Calculated properties

formula  space group  case  experiment  theory  remark  maximum zone-center phonon frequency (no LO-TO splitting) [1/cm]
B2NAs  No. 187  -  -  GFN1-xTB (tight binding)  doubtful: it relaxed to a cell whose proportions differ from the given one's by over 8%; without LO-TO splitting  1296
zinc-blende GaSb  -  -  highest zone-centre phonon = 225.6 cm⁻¹ (zinc blende, Raman scattering)  PET-OMat-S (machine-learned potential)  without LO-TO splitting  212
RuRhAl  Pmmm  -  -  SevenNet-0 (machine-learned potential)  without LO-TO splitting  401
GaScYN3  No. 156  in the unit cell of YScInN3  -  LDA  without LO-TO splitting  564